With PET-OMAD-S (machine-learned potential), we obtain for Zn6SSe2Te3 in Pmm2 (remark: without LO-TO splitting) a highest Γ-point phonon frequency of 290 cm⁻¹. Calculations on Co2Ni2Cu3 in Imm2 (-1.5% uniaxial strain along [001]) with r²SCAN yield an average volume per atom of 11.0 A^3/atom. With PBEsol, we obtain for Sr2CrO3H in Immm (remark: not the ground state) a polycrystalline longitudinal sound velocity of 6.442 km/s, a S-wave velocity of the polycrystalline material of 3.723 km/s and a Debye temperature from elastic constants of 530.7 K. With WC, we obtain for LaNi2AsN in Cmcm a calculated band gap of 0.00 eV. As measured, it has a band gap of 0 eV (metallic, no gap). Calculations on SnMoSe4 in Cm with r2SCAN+rVV10 yield an average volume per atom of 23.4 A^3/atom. Calculations on Os2As2TeSe in P-1 with r2SCAN+rVV10 (remark: doubtful: it includes the strain energy of another functional's geometry) yield an enthalpy of formation of -0.31 eV per atom. Calculations on FePt4Zn in P4/mmm with SCAN+rVV10 yield an enthalpy of formation of -0.41 eV per atom. Calculations on KAg3ZrSe2S2 in Cmm2 (+1% biaxial strain parallel to (001)) with HSE06 yield a calculated band gap of 2.17 eV. With SevenNet-0 (machine-learned potential), we obtain for SbGaCl6 in R-3 (remark: without LO-TO splitting) a highest Γ-point phonon frequency of 290 cm⁻¹. Calculations on Pd5CuCd4 in P4/mmm with PET-OMat-S (machine-learned potential) yield an average volume per atom of 16.7 A^3/atom. Calculations on TiCoAl in P-62m with SevenNet-l3i5 (machine-learned potential) yield a bulk modulus B of 179 GPa. Calculations on ReSTe in F-43m (-1.5% [110] uniaxial strain) with r²SCAN yield an average volume per atom of 21.5 A^3/atom. Measurements on unstrained ReSTe (F-43m) find a volume of 21.19 Å³/atom (diffraction). Calculations on In2GaTe2S in P4mm with LDA yield a calculated band gap of 0.00 eV. With GFN1-xTB (tight binding), we obtain for ZrTaMo2S8 in Pmm2 (-1% biaxial strain parallel to (010)) (remark: doubtful: it relaxed to a cell whose proportions differ from the given one's by over 8%) an average volume per atom of 17.9 A^3/atom. Calculations on IrCo2PdSi4 in Pmmm with r²SCAN yield an average volume per atom of 12.1 A^3/atom. Calculations on Zr3SSe2Te3 in P3m1 with rev-vdW-DF2 yield an enthalpy of formation of -1.18 eV per atom. Calculations on In2ScAl5N8 in Cm with DD-r2SCANH yield a calculated direct band gap of 3.912 eV. Calculations on Ca3Cu2O4Cl2 in I4/mmm (-2% biaxial strain parallel to (100)) with r²SCAN yield a cell parameter along the c axis of 21.00 angstrom, a density of 4.111 g/cc, an average nearest-neighbor distance of 2.212 angstrom, a minimum first-shell distance around O of 1.887 angstrom, a longest O bond length in the first coordination shell of 1.952 angstrom and a relative change in the (100) interplanar spacing of 1.344 %. In experiments on unstrained Ca3Cu2O4Cl2 (I4/mmm), c = 21.364 Å (powder). Calculations on Co7Sn in Fm-3m with MACE-MPA-0 (machine-learned potential) yield a bulk modulus B of 176 GPa. With revPBE0, we obtain for ordered PbS0.25Se0.75 in Cmmm a calculated band gap of 1.44 eV. Calculations on TaCo4Al3 in P4/mmm with PBEsol+DMFT yield a largest lasting magnetic moment of any d shell in the paramagnetic regime of 0.142 μB, a largest instantaneous d-shell moment m_inst of 1.393 μB and a quasiparticle mass enhancement factor m*/m_b of 1.296. With TPSS, we obtain for Y3Tl in Pm-3m (+1.5% biaxial strain parallel to (111)) a calculated band gap of 0.00 eV. With GAM, we obtain for URuAl5 in P4/mmm (remark: not the ground state) a total magnetic moment per atom of 0.37 Bohr magnetons per atom. With HSE06, we obtain for CrAs2 in Pnnm (spin-parallel state) a maximum site-projected spin moment of 2.215 μB.